With DD-RSH-CAM, we obtain for NaCa₂SbO (P4/mmm, #123) a calculated VBM–CBM gap of 1.41 eV.
With PET-MAD-S 1.6 (machine-learned potential), we obtain for ordered HgSe₀.₄Te₀.₆ (R3m, #160) a Voigt–Reuss–Hill shear modulus of 10.22 GPa, a Young's modulus (Voigt–Reuss–Hill average) of 28.30 GPa, a C11 of 60.63 GPa, a C12 of 32.21 GPa, a C13 of 28.18 GPa and a C33 of 67.57 GPa.
With TM, we obtain for Mg5Se2Te3 (I-4m2) (-1.6% uniaxial strain along [001]) a calculated VBM–CBM gap of 2.57 eV.
Calculations on LiNbO3-type MgTiO3 (R3c) (-1.5% uniaxial strain along [0001]) with SCAN yield a cell volume per atom of 10.0 Å³ per atom. When unstrained MgTiO3 (R-3) is measured, the volume is 10.25 Å³/atom (diffraction).
With LDA, we obtain for alpha-vanadium(V) oxide (+1.5% (100) biaxial strain) (remark: doubtful: it relaxed to a cell whose proportions differ from the given one's by over 8%) an E_strained − E_unstrained of 2.792 meV per atom and an average in-plane normal stress (+ tensile, − compressive) of 2.418 GPa.
Calculations on ZnPbSn₂P₃Sb (P1, #1) (+0.5% (100) biaxial strain) with HSE06 yield a cell volume per atom of 27.5 Å³ per atom.
With HSE12s, we obtain for CdAgCl₃ (P3̄1m, #162) (remark: doubtful: it relaxed to a cell whose proportions differ from the given one's by over 8%) a calculated E_g (direct) of 4.008 eV.
Calculations on lanthanum indate (P6₃/mmc, #194) ((0001)-plane biaxial strain: +2.4%, cell clamped out of plane) with mBJ yield a calculated VBM–CBM gap of 3.77 eV.
Calculations on BaMg₂Pb₃S₆ (C2/m, #12) with PBEsol yield an E_f of -1.06 eV/atom.
With PBEsol, we obtain for Mg3BeSeTe3 (Pmm2) a lowest ω_opt(Γ) (< 0 if imaginary) of 49.44 cm⁻¹, an orientationally averaged electronic relative permittivity ε_r,∞ of 5.905 and a mean long-wavelength refractive index of 2.430.
With r²SCAN, we obtain for W2CSi (Pmn21) a ρ_calc of 13.09 g cm⁻³, an average nearest-neighbor distance ⟨d_NN⟩ of 2.180 Å, a lattice parameter a of 3.012 Å, a b lattice parameter of 6.596 Å, a cell parameter along the c axis of 5.208 Å and a mean distance between the W site and its first-shell neighbors of 2.091 Å.
Calculations on ordered Cd₀.₂₅Zn₀.₇₅Se (P4̄m2, #115) (+1.5% (110) biaxial strain) with HSE06 yield a calculated VBM–CBM gap of 1.89 eV. As measured, Cd0.25Zn0.75Se (alloy, F-43m) has a band gap of 2.46 eV (film, 15 K, photoluminescence).
With HISS, we obtain for GeSnS2Se2 (Cm) a calculated E_g (direct) of 1.551 eV.
Calculations on AuGeAs₂ (C2/m, #12) with PBEsol yield a cell volume per atom of 19.5 Å³ per atom.
Calculations on RbLi₂YCl₆ (R3̄, #148) (at 2 GPa) with SG4 yield a static dielectric constant of 6.6.
Calculations on Y₄As₃N (Pm3̄m, #221) with PET-OMat-S (machine-learned potential) yield a Debye temperature from elastic constants of 370.5 K.